{"formula": "Al₃ZnSiN₅", "sg": "P222₁", "xc": "r²SCAN, of the electrons alone, at long wavelengths", "birefringence": 0.013, "refractive index": 2.120}
{"formula": "ScAgS₂", "sg": "Pnma", "xc": "r²SCANh, of the electrons alone, at long wavelengths", "birefringence": 0.101, "refractive index": 2.690}
{"formula": "Ac₈Y₇TmO₂₄", "sg": "P1̄", "xc": "r²SCAN, of the electrons alone, at long wavelengths", "birefringence": 0.038, "refractive index": 2.033}
{"formula": "NbRbO₃", "sg": "Cc", "xc": "r²SCAN, of the electrons alone, at long wavelengths", "birefringence": 0.046, "refractive index": 2.094}
{"formula": "HfTi2GeO8", "sg": "C2", "xc": "r²SCAN, of the electrons alone, at long wavelengths", "birefringence": 0.227, "refractive index": 2.352}
{"formula": "Sc₂PbO₄", "sg": "Pnma", "xc": "B3LYP, of the electrons alone, at long wavelengths", "birefringence": 0.105, "refractive index": 2.276}
{"formula": "tetragonal TiPbO₃", "sg": "P4mm", "xc": "HSE06, of the electrons alone, at long wavelengths", "birefringence": 0.007, "refractive index": 2.288, "experiment": "refractive index 2.75 (tetragonal, at 589 nm)"}
{"formula": "TaO₅P", "sg": "Cc", "xc": "r²SCAN, of the electrons alone, at long wavelengths", "birefringence": 0.282, "refractive index": 1.919}
{"formula": "W₂Pb₃O₉", "sg": "R3̄m", "xc": "r²SCANh, of the electrons alone, at long wavelengths", "birefringence": 0.143, "refractive index": 2.487}
{"formula": "ScLaO₃", "sg": "P4₂mc", "xc": "r²SCAN, of the electrons alone, at long wavelengths", "birefringence": 0.033, "refractive index": 2.163, "experiment": "ScLaO3 (Pnma): refractive index 2.15 (film, ellipsometry at 400 nm)"}
{"formula": "AcAs", "sg": "Fm-3m", "xc": "HSEsol, of the electrons alone, at long wavelengths", "birefringence": 0.000, "refractive index": 3.745}
{"formula": "Nb₃Al₇Ga₄MgO₂₄", "sg": "Cm", "xc": "r²SCAN, of the electrons alone, at long wavelengths", "birefringence": 0.432, "refractive index": 2.004}
{"formula": "Mg3Nb2O8", "sg": "P2/c", "xc": "PBE0, of the electrons alone, at long wavelengths", "birefringence": 0.232, "refractive index": 1.918}
{"formula": "karrooite (MgTi2O5)", "sg": "Cmcm", "xc": "r²SCAN, of the electrons alone, at long wavelengths", "birefringence": 0.135, "refractive index": 2.168, "experiment": "refractive index 2.19 (at 589 nm, middle principal value)"}
{"formula": "Al₅O₁₅P₃", "sg": "C2", "xc": "r²SCAN, of the electrons alone, at long wavelengths", "birefringence": 0.011, "refractive index": 1.538}
{"formula": "AlLaN₂", "sg": "Pna2₁", "xc": "r²SCAN, of the electrons alone, at long wavelengths", "birefringence": 0.138, "refractive index": 2.515}
{"formula": "2H-SiC", "xc": "r²SCAN, of the electrons alone, at long wavelengths", "birefringence": 0.066, "refractive index": 2.566, "experiment": "refractive index 2.6686 (2H, at 500 nm); SiC (phase not stated): size of the birefringence 0.043 (single crystal, at 589 nm)"}
{"formula": "Pa3Rh3Sb4", "sg": "I-43d", "xc": "r²SCAN, of the electrons alone, at long wavelengths", "birefringence": 0.000, "refractive index": 5.532}
{"formula": "LiI", "sg": "P4/nmm", "xc": "r²SCAN, of the electrons alone, at long wavelengths", "birefringence": 0.036, "refractive index": 1.767, "experiment": "LiI (Fm-3m): refractive index 1.955 (at 589.3 nm)"}
{"formula": "AlZnKS₃", "sg": "Cc", "xc": "r²SCAN, of the electrons alone, at long wavelengths", "birefringence": 0.043, "refractive index": 2.040}
{"formula": "ReCsO₄", "sg": "Pnma", "xc": "PBE0, of the electrons alone, at long wavelengths", "birefringence": 0.009, "refractive index": 1.526}
{"formula": "ordered DyAlTe₀.₅Se₂.₅", "sg": "Amm2", "xc": "r²SCAN, of the electrons alone, at long wavelengths", "birefringence": 0.051, "refractive index": 3.069}
{"formula": "HfCs₂F₆", "sg": "P3̄m1", "xc": "r²SCAN0, of the electrons alone, at long wavelengths", "birefringence": 0.021, "refractive index": 1.464}
{"formula": "NbZrMnK₅O₅F₆", "sg": "P4", "xc": "PBEsol+U, of the electrons alone, at long wavelengths", "birefringence": 0.237, "refractive index": 1.789}
{"formula": "Li2YScCO2", "sg": "R3m", "xc": "r²SCAN, of the electrons alone, at long wavelengths", "birefringence": 1.005, "refractive index": 2.848}
{"formula": "Pb3Mo2O9", "sg": "R-3m", "xc": "r²SCANh, of the electrons alone, at long wavelengths", "birefringence": 0.169, "refractive index": 2.612}
{"formula": "TiCdCu₂Se₄", "sg": "Pmn2₁", "xc": "HSEsol, of the electrons alone, at long wavelengths", "birefringence": 0.111, "refractive index": 2.911}
{"formula": "Sc6Si10O29", "sg": "P-1", "xc": "r²SCAN, of the electrons alone, at long wavelengths", "birefringence": 0.061, "refractive index": 1.777}
{"formula": "majindeite (Mo₃Mg₂O₈)", "xc": "HSE06, of the electrons alone, at long wavelengths", "birefringence": 0.573, "refractive index": 2.259}
{"formula": "ScLi₂Cs₃F₈", "sg": "P3̄m1", "xc": "r²SCAN, of the electrons alone, at long wavelengths", "birefringence": 0.000, "refractive index": 1.489}
{"formula": "Zn4SiO6", "sg": "P21", "xc": "r²SCAN, of the electrons alone, at long wavelengths", "birefringence": 0.030, "refractive index": 1.832}
{"formula": "AgBTe₂", "sg": "I4̄2d", "xc": "HSE06+D3, of the electrons alone, at long wavelengths", "birefringence": 0.130, "refractive index": 3.053}